DFT results

crystal, space group, system, functional, remark, result, observed
ordered Mg₀.₂₅Zn₀.₇₅Te, "I-42m, no. 121", -, r2SCAN meta-GGA, -, volume per atom 30 A^3/atom, -
Ho₆NpO₁₂, "R-3, no. 148", -, r2SCAN meta-GGA, 4f moments left out; the magnetic order is undecided, net magnetization 0.1 μB/atom, -
LaCuW₂O₈, "P-1, no. 2", -, HSE06 hybrid DFT, -, computed bandgap 2.7 eV, -
NbV₂O₆, "P1, no. 1", -, r2SCAN+U, -, bulk modulus K 150 GPa, -
Ta₇S₁₂, "Pnnm, no. 58", -, r2SCAN+rVV10, -, E_f -1.2 eV atom⁻¹, -
LaMg₅Pd₂, "Immm, no. 71", -, r2SCAN meta-GGA, -, elastic shear modulus 21 GPa; E 56 GPa, -
WCo, "P6₃/mmc, no. 194", "(11-23) surface, spin-restricted", DFT (PBEsol), -, E_surf 3.8 J/m2, -
LaSeS, "P2₁/c, no. 14", -, r2SCAN meta-GGA, -, net magnetization 0.0 μB/atom, -
ZrNiAu, "I4mm, no. 107", -, "RPA on RPBE's orbitals, for r2SCAN's lowest face", -, surface energy in the random phase approximation 1.80 J/m2, -
LaNiZn, "Pnma, no. 62", -, r2SCAN meta-GGA, -, elastic shear modulus 18 GPa; E 49 GPa, -
Sc₅S₂, "C2/c, no. 15", (201) surface, r2SCAN+rVV10, -, E_surf 1.4 J/m2, -
BaICl, "P4/nmm, no. 129", -, HSE06 hybrid DFT, -, computed bandgap 4.6 eV, -
Al₄Bi₃As, "I-42m, no. 121", -, r2SCAN+rVV10, -, elongation of the equilibrium crystal shape 1.04; Wulff shape flatness 1; Wulff area fraction of the main facet family 56 %; area-averaged γ of the equilibrium crystal shape (ECS) 0.658 J/m2; formation energy of a 5-nanometer particle 0.047 eV atom⁻¹; ECS sphericity 0.94, -
cubic Zn₃N₂, -, -, HSE06 hybrid DFT, -, E_f 0.1 eV atom⁻¹, "formation enthalpy = -22.2 kJ/mol (cubic D5_3 type, 298 K)"
TaRu₃, "P-6m2, no. 187", (10-13) surface, r2SCAN meta-GGA, -, E_surf 2.8 J/m2, -
ilmenite-type LiNbO3, R-3, "gap: HSE06, wavelength: 589, thickness: 500", "an independent-particle absorption spectrum (r2SCAN, shifted to HSE06's gap)", -, computed offset of the absorption edge above E_g 0.03 eV; refractive index at 589 nm 2.11; birefringence Δn at 589 nm 0.262, "LiNbO3 (R3c): refractive index = 2.2 (at 1060 nm, 298 K), size of the birefringence = 0.086 (single crystal, at 633 nm)"
SrAg6O4, Pnna, -, r2SCAN meta-GGA, -, volume per atom 16 A^3/atom, volume = 16.39 Å³/atom (diffraction)
Sc₂Co₃Ru, "P6₃/mmc, no. 194", (0001) surface, r2SCAN meta-GGA, "on (0001), with the saddle 0.73 eV below the gas", energy barrier for dissociating gaseous H₂O on the surface (r²SCAN) 0.00 eV, -
Zr₃N₂, "R-3c, no. 167", dilute V solute, r2SCAN meta-GGA, -, ΔH_sol(V) 1.20 eV; enthalpy of solution of V at saturation 1.20 eV; lattice volume change per dissolved vanadium atom -7.0 Å3, -
CoAl₄, "Cmmm, no. 65", Oᵢ, r2SCAN meta-GGA, -, partial atomic volume of a single added O atom 10.8 Å3; Δμ_tot of the cell upon incorporation of a single O atom 0.00 Bohr magnetons, -
BaGa₂As₂, "P2/m, no. 10", (110) surface, r2SCAN meta-GGA, -, E_surf 0.5 J/m2, -
Al₂GeS, "I-42d, no. 122", (110) surface, r2SCAN+rVV10, -, ionisation energy 5.2 eV, -
TiPt2Cu, P4/mmm, (211) surface, r2SCAN+rVV10, -, workfunction 4.7 eV, -
Cs₃(SeH)Se, "P2₁/c, no. 14", -, r2SCAN+rVV10, -, volume per atom 37 A^3/atom, -